Computed values

With PBEsol0, we obtain for Cd₄SSe₃ (P-43m) a calculated VBM–CBM gap of 2.1 eV.
Calculations on AlAsInP (Pmm2) with DFT (r2SCAN) yield a calculated VBM–CBM gap of 1.4 eV.
Calculations on Ge₃O₈Si (P2/m) ((100) plane strained biaxially by +1%) with DFT (LDA) yield a calculated VBM–CBM gap of 2.1 eV.
With r2SCAN+rVV10, we obtain for AgCuPdSn (F-43m) a calculated VBM–CBM gap of 0.0 eV.
Calculations on Li2PdPbO4 (I-4m2) with LAK yield a calculated VBM–CBM gap of 0.0 eV.
With HSE06@PBE, we obtain for AlGa3N4 (P3m1) (-2.25% uniaxial strain along [11-20], other dimensions held) a calculated VBM–CBM gap of 3.7 eV. When Al0.25Ga0.75N (alloy, amorphous) is measured, the optical gap is 4.1 eV (film, from transmission cutoff near 300 nm, UV-visible transmission).
With DFT-PBEsol, we obtain for NbO₄V (I-4m2) ((101)-layered antiferromagnetic order) a calculated VBM–CBM gap of 0.0 eV.
With DFT-PBE, we obtain for BiLaNa (I4/mmm) a calculated VBM–CBM gap of 0.0 eV.
With HSE03, we obtain for β-quartz GeO2 (P6222) a calculated VBM–CBM gap of 4.9 eV. Experiment gives GeO2 (rutile, P42/mnm) a band gap of 4.6 eV.
Calculations on Ag₂AuSb₃ (Fmm2) (at the lattice parameters of AuAg₂In₃) with LAK yield a calculated VBM–CBM gap of 0.0 eV.
With GW (G0W0@PBEsol), we obtain for α-GeSe (Pnma) ((100) plane strained biaxially by -2%) a calculated VBM–CBM gap of 0.4 eV. As measured, unstrained GeSe (Pnma) has a band gap of 1.13 eV (single crystal, room-temperature absorption).
Calculations on Ba₂O₆SnTi (Pmm2) ((100) plane strained biaxially by +2.4%) with DFT-PBEsol yield a calculated VBM–CBM gap of 1.3 eV.
With WC, we obtain for Co₆TaTi (P-6m2) a calculated VBM–CBM gap of 0.0 eV.
With hybrid DFT (HSE06), we obtain for Bi₂Se₃ (Pnma) (at 3 GPa) a calculated VBM–CBM gap of 1.2 eV. Experimentally, Bi2Se3 (phase not stated) at ambient pressure has a band gap of 0.3 eV (bulk, approximate).
Calculations on HfO₄Zr (R-3m) (at 1.5 GPa) with HSE06@PBE yield a calculated VBM–CBM gap of 5.5 eV.
Calculations on CHf₂Si (R-3m) ((0001) plane strained biaxially by +1%) with DFT-PBE yield a calculated VBM–CBM gap of 0.0 eV.
Calculations on BrClO₆Rb₂ (Cm) with WC yield a calculated VBM–CBM gap of 3.9 eV.
Calculations on CoGeNi₃Si₃ (Pm) ((010) plane strained biaxially by +2%) with DFT-PBEsol yield a calculated VBM–CBM gap of 0.0 eV.
With rev-vdW-DF2, we obtain for HfZrTa2O8 (Pm) a calculated VBM–CBM gap of 0.0 eV.
With GLLB-SC, we obtain for Be₃Cd₃S₅Se (P3m1) a calculated VBM–CBM gap of 3.0 eV.
Calculations on MnNi (Amm2) with vdW-DF-C09 yield a calculated VBM–CBM gap of 0.0 eV. As measured, MnNi (L1_0, P4/mmm) has a band gap of 0 eV (a metal, no gap).
With HSE06@PBE, we obtain for BaHf₂O₆Sr (Fm-3m) a calculated VBM–CBM gap of 5.5 eV.
Calculations on Ge₅Pb₄Sn (I-4m2) with DFT-PBE yield a calculated VBM–CBM gap of 0.0 eV.
With hybrid DFT (HSE06), we obtain for 4H-CSi (-1.6% uniaxial strain parallel to [0001]) a calculated VBM–CBM gap of 3.3 eV. As measured, unstrained CSi (4H polytype, P63mc) has a band gap of 3.26 eV.
Calculations on Ti3IrSi4 (Pm) (-2.25% uniaxial strain along [100], other dimensions held) with DFT-PBEsol yield a calculated VBM–CBM gap of 0.0 eV.
With PW91, we obtain for NaCl-type FeN (remark: not the ground state) a calculated VBM–CBM gap of 0.0 eV.
With DFT (r2SCAN), we obtain for Ga₃InSe₃Te (P3m1) a calculated VBM–CBM gap of 0.2 eV.
Calculations on NaLiTaNbO6 (C2) (-1% biaxial strain in the (100) plane) with HSE06@PBE yield a calculated VBM–CBM gap of 5.9 eV.
Calculations on cubic Li₃Sb ((111) plane strained biaxially by -1.2%) with GW (G0W0@PBEsol) yield a calculated VBM–CBM gap of 1.3 eV. Experimentally, unstrained Li3Sb (β, Fm-3m) has a band gap of 1.25 eV.
Calculations on a two-dimensional crystal of AsSeSn with PBE+D3(BJ) yield a calculated VBM–CBM gap of 1.8 eV.
Calculations on Al₂As₂GaP (P3m1) (at 1.5 GPa) with DFT-PBE yield a calculated VBM–CBM gap of 1.3 eV.
With HSE06@PBE, we obtain for NaLiNb2O6 (R3) a calculated VBM–CBM gap of 5.1 eV.